Computed values

DFT (PBEsol) run on SrGeN2O8 (space group C2/m, #12) finished: frequency of the lowest Γ-point optical mode (negative values denote imaginary frequencies) = -54.27 1/cm, relative permittivity εr (electronic contribution, averaged over directions) = 3.591, directionally averaged long-wavelength refractive index = 1.895
r²SCAN+D3(BJ) run on Pt3SnS8 (space group C2/m, #12) (remark: doubtful: the reference from which the result counts may be unsound) finished: formation enthalpy = -0.54 eV per atom
AM05 run on In2Ca (space group R-3m, #166) finished: near-Fermi-level density of states (DOS, window half-width ≈ 0.2 eV) = 0.472 states/eV per atom, mean Fermi speed = 7.043 10⁵ m/s
r²SCAN+D3(BJ) run on C10H10Cl2CdN6O2 (space group P-1, #2), at 1 GPa finished: theoretical band gap Eg = 2.74 eV
SevenNet-0 (machine-learned potential) run on ZnSnPbSe3 (space group P2_1/m, #11) finished: cell volume per atom = 29.6 A^3/atom
r2SCAN meta-GGA run on VWS2Te2 (space group P-6m2, #187), spins ferromagnetic finished: near-Fermi-level density of states (DOS, window half-width ≈ 0.4 eV) = 0.479 states/eV per atom, spin polarization near EF = 12.57 %, largest single-site spin moment (m_max) = 1.197 μB
r2SCAN meta-GGA run on WP2 (space group C2/m, #12), +3.38% shear strain between [010] and [100] finished: average nearest-neighbor distance ⟨dNN⟩ = 2.374 angstrom, shortest P–X distance (X in the first shell) = 2.184 angstrom, maximum distance from P to its first-shell neighbors = 2.785 angstrom
r²SCAN+D3(BJ) run on C7H5Br2NO2 (space group P-1, #2), +1.5% uniaxial strain along [001] finished: mh* (harmonic average over directions) = 2.844 m_e
rSCAN run on GaAlSTeSe (space group P1), -1% biaxial strain in the (100) plane finished: cell volume per atom = 26.3 A^3/atom
r2SCAN meta-GGA run on GeSn4S2Te3 (space group I4/mmm) finished: theoretical band gap Eg = 0.00 eV
DFT (PBEsol) run on Hf5C4O (space group R-3m, #166), -3% uniaxial strain along [11-20] finished: cell volume per atom = 12.0 A^3/atom
r2SCAN meta-GGA run on IrCaO3 (space group P6_322, #182), +1% biaxial strain in the (0001) plane finished: strain along the (0001) plane normal = -0.547 %
optPBE-vdW run on rhombohedral MnLa2NiO6 (space group R-3, #148) finished: largest single-site spin moment (m_max) = 2.881 μB [measured: MnLa2NiO6 (double perovskite): ordered moment 3 μB (ceramic, for Mn, neutron diffraction)]
r2SCAN meta-GGA run on HfNbAg (space group I4mm) finished: frequency of the lowest Γ-point optical mode (negative values denote imaginary frequencies) = 85.73 1/cm
DFT (PBEsol) run on HgV3N2 (space group P6_3/mmc, #194) finished: formation enthalpy = -0.88 eV per atom
r2SCAN meta-GGA run on Al6GaNAs6 (space group Cm, #8) finished: ⟨d⟩ from the As site to its 4 NNs = 2.439 angstrom
HSE12 run on AlNi7 (space group I4/mmm, #139) (remark: doubtful: the cell isn't fully relaxed) finished: net spin moment = 0.68 μ_B/atom
DFT (PBEsol) run on Hf4C3Se (space group Cmmm, #65) finished: near-Fermi-level density of states (DOS, window half-width ≈ 0.2 eV) = 0.248 states/eV per atom, G_VRH = 138.1 GPa, VRH Young's modulus = 340.8 GPa, ν (Hill average) = 0.234, isotropic aggregate VP = 5.662 km s⁻¹, transverse wave speed cT in a polycrystalline solid = 3.338 km s⁻¹
HSE06 hybrid DFT run on Ga4NSb3 (space group P3m1, #156) finished: near-Fermi-level density of states (DOS, window half-width ≈ 0.2 eV) = 0.114 states/eV per atom
r²SCAN+D3(BJ) run on P (space group R-3m), +1.2% uniaxial strain along [0001] finished: energy difference ΔE with respect to the unstrained lattice = 0.223 meV atom⁻¹, uniaxial stress σ (positive in tension) = 0.225 GPa
optB88-vdW run on V2N (space group I4_1/amd, #141) (remark: doubtful: it includes the strain energy of another functional's geometry) finished: formation enthalpy = -1.01 eV per atom [measured: V2N (P-31m): formation enthalpy -264.5 kJ/mol (298 K)]
HSEsol run on FeLa2LiO6 (space group R-3, #148), -3% biaxial strain in the (11-20) plane (remark: not the ground state) finished: largest single-site spin moment (m_max) = 2.648 μB
r2SCAN meta-GGA run on Pt3PdNb6Ta6 (space group R3, #146) finished: cell volume per atom = 17.3 A^3/atom
HSE06 hybrid DFT run on Ba2InBi5 (space group I4mm) finished: cell volume per atom = 34.1 A^3/atom
PBEsol+DMFT run on CoNiRhSe4 (space group Cm) finished: theoretical band gap Eg = 0.00 eV
r2SCAN meta-GGA run on NiWO4 (space group P2/c), +1.5% uniaxial strain along [010] finished: cell volume per atom = 10.7 A^3/atom [measured: unstrained NiWO4 (P2/c): volume 10.65 Å³/atom (diffraction)]
HSE06 hybrid DFT run on Hg3CdZnS2Te3 (space group Pm, #6), +1% biaxial strain in the (001) plane finished: theoretical band gap Eg = 0.00 eV
HSE06 hybrid DFT run on wurtzite MgTe, +1.8% shear strain between [1-100] and [11-20] finished: me* = 0.18 m_e
r²SCAN+D3(BJ) run on SnLa2Br2 (space group R-3m, #166), -2% biaxial strain in the (0001) plane finished: theoretical minimum vertical band gap = 0.482 eV
r2SCAN meta-GGA run on WVO4 (space group Pmc2_1, #26) finished: density = 7.141 g/cm³, average nearest-neighbor distance ⟨dNN⟩ = 1.922 angstrom, lattice constant a = 2.879 angstrom, lattice parameter b = 5.009 angstrom, c = 9.635 angstrom, ⟨d⟩ from the W site to its 6 NNs = 1.986 angstrom
DFT (PBEsol) run on Ga2NP (space group Pmn2_1, #31) finished: formation enthalpy = -0.30 eV per atom
EAM (force field) run on AlWMo4 (space group C2/m, #12), +2% biaxial strain in the (001) plane finished: cell volume per atom = 16.3 A^3/atom